DFT results

intermetallic Co4Ni3Cu5 (Pmm2) by EAM (force field) -> atomic volume 11.4 Å³ per atom
indium aluminum gallium arsenide InAlGaAs3 (C2221) by PET-OMAD-S (machine-learned potential) -> atomic volume 24.5 Å³ per atom
SrGeTeS6 (P312) by PBE -> atomic volume 25.5 Å³ per atom
Al4As2S3 (P-6m2) by PBE+D3 -> atomic volume 19.7 Å³ per atom
gallium aluminum arsenide Ga4AlAs5 (Imm2) by PET-OMat-S (machine-learned potential) -> atomic volume 23.8 Å³ per atom
TiSe2O6 (P21/c) by SevenNet-0 (machine-learned potential) -> atomic volume 15.2 Å³ per atom; vs experiment: volume = 13.75 Å³/atom (diffraction)
In3P2As (C2221) by PET-MAD-S 1.6 (machine-learned potential) -> atomic volume 26.6 Å³ per atom
intermetallic AgAl6 (R-3) by PBEsol -> atomic volume 16.3 Å³ per atom